Computed values

CuNa2As (space group Cmcm, no. 63) by HSE06 -> calculated bandgap 1.28 eV
In3CuP2Te2 (space group P-4m2, no. 115) by HSE06 -> calculated bandgap 0.75 eV
Zn2SrP2 (space group P-3m1, no. 164) by DD-RSH-CAM with spin-orbit coupling -> calculated bandgap 1.58 eV [observed: optical gap = 1.7 eV (an indirect gap, at an unstated temperature, from a diffuse-reflectance Tauc plot, on a powder)]
WSc2O6 (space group P4_2/mnm, no. 136) by HSE06 -> calculated bandgap 3.95 eV
Sr6Ni (space group Cmcm) by PBEsol -> calculated bandgap 0.00 eV
SZO (space group Pnma, no. 62) by HSE06 -> calculated bandgap 5.33 eV
silver aluminum telluride (space group I-42d, no. 122) by HSE06 -> calculated bandgap 2.06 eV [observed: band gap = 2.2 eV (chalcopyrite)]
Zr2PbCaO6 (space group P1, no. 1) by r²SCANh -> calculated bandgap 4.44 eV
Al6Ge5 (space group R-3c) by r²SCAN+rVV10 -> calculated bandgap 0.67 eV
Sn2Tl2S5 (space group C2/c, no. 15) by HSE06 -> calculated bandgap 2.12 eV [observed: band gap = 1.17 eV]
K3OBr (space group Pm-3m, no. 221) by HSE06 -> calculated bandgap 2.15 eV
Pb4AuCs3 (space group Pmmn, no. 59) by HSE06 -> calculated bandgap 0.86 eV
TiMnSr3O7 (space group I4mm, no. 107) by HSE06 -> calculated bandgap 2.03 eV
marcasite ruthenium diphosphide by GW (G0W0 from r²SCAN) -> calculated bandgap 0.98 eV [observed: optical gap = 0.8 eV (single crystal, 298 K, contains 0.85 wt% Sn from flux, optical absorption edge)]
GaBaSi5O2N7 (space group P1, no. 1) by HSE06 -> calculated bandgap 5.10 eV
Al5La3O12 garnet by DD-r²SCANH with spin-orbit coupling -> calculated bandgap 6.53 eV
Mg6GeO8 (space group Fm-3m, no. 225) by HSE06 -> calculated bandgap 6.23 eV
AsSe2 (space group P2_1, no. 4) by HSE06 -> calculated bandgap 1.38 eV
Cs4AsH (space group C2/c, no. 15) by GW (G0W0 from r²SCAN) -> calculated bandgap 0.91 eV
CuBS2 (space group I-42d) by HSE06 -> calculated bandgap 2.74 eV [observed: band gap = 3.61 eV (powder, UV-Vis diffuse reflectance)]
KGe3As3 (space group Pnma) by r²SCANh -> calculated bandgap 1.74 eV
cubic GaKRb2F6 by G0W0 with spin-orbit coupling -> calculated bandgap 10.88 eV
α-tetraarsenic tetrasulfide by r²SCAN+rVV10 -> calculated bandgap 1.75 eV [observed: band gap = 2.5 eV (realgar)]
BaCd4Ge3 (space group P4/mmm) by r²SCAN -> calculated bandgap 0.00 eV